crystal & space group & case & theory & calculated least direct gap [eV] & measured \\
\hline
B1 RbF & - & with r2SCAN cell and atomic positions & r²SCANh & 7.45 & band gap 10.3 eV (NaCl structure) \\
β-NaFeO2-type InLiS₂ & - & with r2SCAN cell and atomic positions & an optimally tuned hybrid with spin-orbit coupling & 4.01 & band gap 3.57 eV (orthorhombic) \\
orthorhombic GeS & No. 62 & geometry optimized at the r²SCAN+rVV10 level & LAK & 1.51 & smallest direct gap 1.6 eV (single crystal, room-temperature absorption) \\
wurtz-kesterite SnZnLi₂Se₄ & - & with r2SCAN cell and atomic positions & LC-ωPBE & 7.18 & band gap 2.0 eV (monoclinic) \\
marcasite-type RuP2 & Pnnm & on the r2SCAN structure & DD-r²SCANH with spin-orbit coupling & 1.43 & - \\
K2CuNbS4 & Fddd & - & BEEF-vdW & 2.17 & - \\
NaInSe2 & R-3m & on the r2SCAN structure & DD-RSH-CAM with spin-orbit coupling & 2.45 & - \\
Mg₂Si & No. 225 & - & r²SCAN-L & 2.37 & smallest direct gap 2.17 eV (roughly, at 77 K, by reflectivity) \\